- rock salt zirconium nitride [Fm-3m], (110) biaxial strain, ε = +1.6%: DFT-PBEsol calculated bandgap 0.0 eV [expt.: unstrained ZrN (Fm-3m): band gap = 0 eV (a metal, no gap)]
- GaPO4 (gallium phosphate) [I-4]: DSH calculated bandgap 9.9 eV [expt.: GaPO4 (P3121): band gap = 7.1 eV]
- GaSc5N6 [P2/m]: WC calculated bandgap 0.2 eV
- Zn2CdBeSe4 [Cm]: DD-RSH-CAM calculated bandgap 2.9 eV
- Rb5AgSOTe [P4mm]: evGW0@r²SCAN calculated bandgap 3.2 eV
- Pb2ScLiO6 [R3]: hybrid DFT (HSE06) calculated bandgap 2.3 eV
- CuZnV2 [P4mm]: AM05 calculated bandgap 0.0 eV
- SnSi2Ge3 [I-4m2], uniaxial strain ∥ [001]: -1%: LC-ωPBE calculated bandgap 5.0 eV
- YSeI [Pmmn], (001) biaxial strain, ε = -2%: HSE06+D3 calculated bandgap 3.0 eV
- Y5AlSb6 [R3]: HSEsol calculated bandgap 0.0 eV
- CuPS3 [P4_2/mnm], uniaxial strain ∥ [001]: +1.2%: hybrid DFT (HSE06) calculated bandgap 2.3 eV [expt.: unstrained CuPS3 (P42/mnm): band gap = 2.2 eV (298 K, UV-vis diffuse reflectance)]
- Zn5STe4 [R3m], +3.38% shear strain between [11-20] and [0001]: DFT (LDA) calculated bandgap 0.4 eV
- Pd5FeRu2 [I4/mmm]: PBEsol+SOC (remark: not the ground state) calculated bandgap 0.0 eV
- VMnRu2 [P4/mmm]: hybrid DFT (HSE06) calculated bandgap 0.0 eV
- In2CdSiO6 [R-3]: M06 calculated bandgap 3.3 eV
- Mg2BaP2 [P-3m1]: DFT-PBEsol calculated bandgap 1.1 eV
- CdZn3Se2Te2 [Pm]: DD-r²SCANH calculated bandgap 1.8 eV
- GaFe2Y2 [Immm]: hybrid DFT (HSE06) calculated bandgap 0.0 eV
- Ni2GeO6 [C2/m], lattice fixed to that of Pd2GeO6: hybrid DFT (HSE06) calculated bandgap 2.0 eV
- SrWO4 (strontium tungstate) [Cmc2_1]: PBE0 calculated bandgap 4.2 eV
- CdZr2 [I4/mmm]: hybrid DFT (HSE06) calculated bandgap 0.0 eV
- Sn2TaS2Se4 [P3m1]: r²SCAN+rVV10 calculated bandgap 0.0 eV
- AlN [P42/mnm], at 6 GPa: hybrid DFT (HSE06) calculated bandgap 5.4 eV [expt.: AlN (hexagonal) at ambient pressure: band gap = 6.2 eV (300 K, direct)]
- SnHgPb2S4 [Pmm2]: DFT (r2SCAN) calculated bandgap 0.0 eV
- CaLu2Au3 [P4/mmm]: HISS calculated bandgap 0.0 eV
- SrMgO2 [R-3m]: PBEsol+D3(BJ) calculated bandgap 3.5 eV
- TiWSiGe3 [C2]: DFT (LDA) calculated bandgap 0.0 eV
- Pd3PtAg2S6 [P-3m1], at 8 GPa: B1WC calculated bandgap 0.9 eV
- Ta4Bi3InO16 [P1]: hybrid DFT (HSE06) calculated bandgap 4.2 eV
- AuRbS2 [P4/mbm]: DD-r²SCANH calculated bandgap 2.5 eV
- Pd2HfSr [P4/mmm]: OFR2 calculated bandgap 0.0 eV
- Ni5CoLi3Ge3 [Imm2]: DFT (r2SCAN) calculated bandgap 0.0 eV